Simulation summary

1. Ta₄W₃ in #191: GGA-PBEsol (remark: doubtful: two programs disagree under PBEsol; without LO-TO splitting) top zone-centre optical mode 268 cm^-1
2. Mo₃N in #182: MACE-MPA-0 (machine-learned potential) (remark: without LO-TO splitting) top zone-centre optical mode 458 cm^-1
3. CoPd₃ in #123, (001) plane strained biaxially by -1%: HSE (remark: without LO-TO splitting) top zone-centre optical mode 241 cm^-1
4. IrSnTe in #14, in the unit cell of IrSnSe: GGA-PBEsol (remark: without LO-TO splitting) top zone-centre optical mode 267 cm^-1
5. KNa₂VO₄ in #121, under 7.5 GPa: LDA+U (remark: without LO-TO splitting) top zone-centre optical mode 858 cm^-1
6. NaO in P-62m: GGA-PBEsol (remark: without LO-TO splitting) top zone-centre optical mode 864 cm^-1; vs experiment: highest zone-centre phonon = 793 cm⁻¹ (powder, Raman spectroscopy)
7. IrCu₂Al₄ in #65: LDA (remark: without LO-TO splitting) top zone-centre optical mode 399 cm^-1
8. MgPt₆Ag in #225: PET-OMAD-S (machine-learned potential) (remark: without LO-TO splitting) top zone-centre optical mode 275 cm^-1
9. Al₂GeO₅ in #63: MACE-MPA-0 (machine-learned potential) (remark: without LO-TO splitting) top zone-centre optical mode 876 cm^-1
10. α-GeSe in Pnma, -1.5% biaxial strain in the (001) plane: rVV10 (remark: without LO-TO splitting) top zone-centre optical mode 215 cm^-1; vs experiment: unstrained GeSe (gamma, hexagonal layered, P63mc): highest zone-centre phonon = 269 cm⁻¹ (Raman spectroscopy)
11. Hg3Se2Te in P3m1, on the lattice of Cd3Se2Te: PET-OMAD-S (machine-learned potential) (remark: without LO-TO splitting) top zone-centre optical mode 178 cm^-1
12. Cd2Hg2STe3 in Pmm2: Stillinger-Weber (force field) (remark: without LO-TO splitting) top zone-centre optical mode 340 cm^-1
13. Sc₂Se₂Te in #71: HISS (remark: without LO-TO splitting) top zone-centre optical mode 270 cm^-1
14. Au₂BrI in #113, uniaxial strain ε = +1% along [110]: rVV10 (remark: without LO-TO splitting) top zone-centre optical mode 213 cm^-1
15. Nb₂Ni in #140: GGA-PBEsol (remark: without LO-TO splitting) top zone-centre optical mode 318 cm^-1
16. MgCdZnS3 in Cm: GGA-PBEsol (remark: without LO-TO splitting) top zone-centre optical mode 349 cm^-1